DFT results

PBE gives the (110) surface of TiCuAl2 (P4/mmm) (6.0 Å film) (remark: doubtful: it includes the strain energy of another functional's geometry) a specific surface energy of 1.4 J/m².
LDA predicts that a (110) film of RuIr (thickness ≈ 8 Å, indexed as {100} in the underlying cubic cell, Ni substituted for the outermost Ir) has a calculated VBM–CBM gap of 0.0 eV.
MACE-MPA-0+D3(BJ) (machine-learned potential) predicts that CaHfO2Te (I4mm) has a V/N of 17 Å^3/atom.
LDA predicts that the (001) surface plane of C54 TiGe2 (film thickness 6.5 Å) (remark: doubtful: it includes the strain energy of another functional's geometry) has a specific surface energy of 1.9 J/m².
MACE-MPA-0 (machine-learned potential) gives a neutral Si vacancy (site 2 of 4) in CoPt2NiSi4 (Pm) (32-atom cell, from the pure elements) an E_form of 2.1 eV.
LDA gives the neutral Se vacancy (site 4 of 4) in MnSb2Se4 (P-1) (28-atom supercell) (remark: not the ground state) a density of electronic states g(E) within roughly 0.4 eV on either side of the Fermi level of 0.194 states/eV per atom, a net spin magnetization integrated over the cell of 19.72 μ_B and a largest atomic spin magnetic moment of 4.617 μ_B.
rev-vdW-DF2 predicts that a sheet of C (Fmmm) (1 monolayer) has an energy of cleavage of 0.4 J/m².
LDA gives the (100) surface plane of PtNi2 (I4/mmm) (film thickness 6.6 Å) (remark: doubtful: the cell's symmetry or starting geometry may have kept it from a lower structure) a mean nearest-neighbour distance of 2.395 Å, a slab thickness between the outermost nuclei of 5.169 Å and a shortest interatomic distance of 2.302 Å.
rev-vdW-DF2 predicts that a sheet of WS2 (P63/mmc) (2 layers) has a calculated minimum direct energy gap of 1.855 eV. In the lab, bulk WS2 (P63/mmc) shows a smallest direct gap of 1.97 eV (spectroscopic ellipsometry).
PBE gives ordered Al0.75In0.25 (I4/mmm) (remark: doubtful) a density of electronic states g(E) within roughly 0.4 eV on either side of the Fermi level of 0.440 states/eV per atom.
PBEsol gives ordered Zr0.5Ti0.5Si2 (F222) an a-axis lattice constant of 4.922 Å, a b of 8.418 Å and a cell parameter along the c axis of 8.726 Å.
PBE+rVV10L predicts that a (100) film of MnAlGe (about 10 Å thick, with Na for the outermost Mn) has an electron work function of 2.3 eV.
PBE predicts that NaLi3Nb4O12 (R3) (remark: doubtful: it includes the strain energy of another functional's geometry) has a LiNbO3–NaNbO3 mixing energy (R3c endmembers as reference) of 11.41 meV/atom.
rev-vdW-DF2 gives Sn6Ge2SSe5Te2 (Pm) an electron effective mass m* of 0.22 m_0.
vdW-DF-cx predicts that the (010) surface plane of ordered Hf0.5Ti0.5O2 (P21212) (film thickness 5.1 Å) has an E_vac − E_CBM of 3.6 eV.
revPBE gives the (001) surface plane of YNbO4 (P2/c) (film thickness 13.1 Å) a calculated minimum direct energy gap of 3.576 eV. In experiments on bulk YNbO4 (C2/c), the optical gap is 4.4 eV (luminescence excitation spectrum).